Computed values

1. triclinic Sc7Ti4N12 (P-1): r²SCAN formation energy per atom -1.99 eV per atom
2. orthorhombic NaInSb3As (Pnma): HSE calculated Eg^dir 0.93 eV
3. KTlIn2Se4 (I422), temperature: 600, bands: hse06, carriers: electrons, doping: 19: perturbation theory (r2SCAN) electronic dielectric constant supplied to AMSET 6.9
4. (331)-oriented cubic VWTc2 surface (Fm-3m): r²SCAN specific surface energy 3.25 J/m^2
5. PbBiTe4 (P-3m1), (0001) surface: r²SCAN specific surface energy 0.06 J/m^2
6. trigonal YSc2Se3 (P-3m1): GGA-PBEsol shear modulus 39 GPa, Young's modulus E 102 GPa
7. tetragonal ZnSb2O6 (P4_2/mnm): HSE calculated Eg^dir 2.85 eV, density 6.62 g cm⁻³, decomposition energy (negative if stable) -117 meV/atom [experiment: band gap = 3.38 eV (tri-rutile, single crystal, optical absorption), density = 6.73 g/cm³ (ordoñezite, calculated from X-ray cell)]
8. CsRu(CN)3 (I-43m), (310) surface: r2SCAN+rVV10 (remark: may be polar) specific surface energy 0.82 J/m^2